At the DFT (PBEsol) level, trigonal SnHgSe (P3m1) shows a V/N of 26.3 Å^3/atom.
According to r2SCAN meta-GGA, orthorhombic GaLaSe$_2$ (Pmc2$_1$) has a theoretical band-gap energy of 0.86 eV.
According to DFT (PBEsol), tetragonal PdNiPt$_8$ (P4/m) (biaxially strained by +0.8% in the (001) plane) (remark: without LO-TO splitting) has a top zone-centre optical mode of 205 cm-1.
At the HSE06 hybrid DFT level, rhombohedral AlAu$_2$La (R-3m) shows a bulk elastic modulus of 87 GPa.
According to r²SCAN+SOC, orthorhombic Cu$_2$Si$_2$S$_3$O$_3$ (Pmm2) has an electronic density of states near the Fermi level (within about 0.4 eV) of 0.246 states/eV per atom, a largest on-site spin moment of 0.253 μ_B and a max. abs. orbital moment on a single atom of 0.014 μ_B.
According to MS0, SrCaCdAsSb (Cmc21) has a theoretical lowest direct bandgap of 0.820 eV.
According to r²SCAN+SOC, Ti4MoWAl6 (C2/m) (-0.8% uniaxial strain along [010]) has an electronic density of states near the Fermi level (within about 0.4 eV) of 0.596 states/eV per atom, a strain energy E$_s$ of 0.463 meV per atom and a σ (uniaxial, tension positive) of -1.098 GPa.
According to HSE06+D3(BJ), monoclinic Lu$_2$YF$_3$Br$_6$ (C2/m) (+1% [001] uniaxial strain) has a theoretical lowest direct bandgap of 4.977 eV, a strain energy E$_s$ of 0.315 meV per atom and a σ (uniaxial, tension positive) of 0.377 GPa.
According to optB88-vdW, trigonal GeSi$_5$C$_5$Sn (P3m1) has an electronic density of states near the Fermi level (within about 0.4 eV) of 0.110 states/eV per atom.
According to HISS, 1T-PtS$_2$ (P-3m1) (biaxially strained by -3% in the (10-10) plane) has a theoretical lowest direct bandgap of 2.043 eV.
At the r2SCAN meta-GGA level, tetragonal Li$_2$Ca$_3$Sr (P4mm) (in the SrCa$_3$Zn$_2$ lattice) shows a bulk resistivity at room temperature of 15.3 μΩ·cm.
According to HSE06 hybrid DFT, BaNiO2 (Cmcm) (+3.6% shear strain between [001] and [010]) (remark: without LO-TO splitting) has a top zone-centre optical mode of 611 cm-1.
At the DFT (PBEsol) level, rhombohedral Ti$_2$CSb (R-3m) shows a bulk elastic modulus of 141 GPa.
At the r2SCAN meta-GGA level, ZnSiPSb (Cc) (-1.5% biaxial strain in the (001) plane) shows a theoretical lowest direct bandgap of 1.258 eV.
At the PBEsol+D3(BJ) level, triclinic As$_3$P (P-1) (remark: doubtful: it includes the strain energy of another functional's geometry) shows a mixing energy relative to P and As in the Cmce structure of 23.26 meV per atom.
At the r²SCAN+D3(BJ) level, orthorhombic SiO$_2$ (Ibam) (pressure: 6 GPa) shows a V/N of 10.8 Å^3/atom. In the lab, SiO2 (P3121) at ambient pressure shows a volume of 12.58 Å³/atom (diffraction).